Computed values

crystal, symmetry, case, lab value, functional, result
cubic perovskite LaAlO₃, -, -, volume 11.11 Å³/atom (diffraction), PBE, cell volume per atom 11.1 Å3/atom
WSe2, -, "sheet, +1% biaxial strain in its plane", -, PBE, EA 3.69 eV
BaAlGeH, P3m1, -1.5% uniaxial strain along [0001], "unstrained BaAlGeH (P3m1): volume 21.32 Å³/atom (300 K, diffraction)", PBEsol, cell volume per atom 20.4 Å3/atom
In₈TeSeS₆, Cm, "-1.5% (010) biaxial strain, out-of-plane dimension fixed", -, PBE, calculated E_gap 1.20 eV
ErCrFe₁₁, Imm2, -, -, PBE, cell length a 4.668 Å; unit-cell parameter b 8.332 Å; c 8.467 Å
NaHSeO₄, P2₁/c, uniaxially strained by -1.2% along [001], unstrained NaHSeO4 (P21/c): volume 13.01 Å³/atom (diffraction), r2SCAN, cell volume per atom 12.7 Å3/atom
KTlIn₂C₂, P6̄m2, -, -, PBEsol, N(E) within ~0.2 eV of EF 0.205 states/eV per atom; VRH shear modulus G 26.38 GPa; modulus of elasticity (Hill average) 67.64 GPa; elastic constant C11 128.9 GPa; elastic constant C12 68.78 GPa; elastic constant C13 15.08 GPa
wurtzite GaN, P63mc, -, volume 11.52 Å³/atom (diffraction), PBEsol, cell volume per atom 11.4 Å3/atom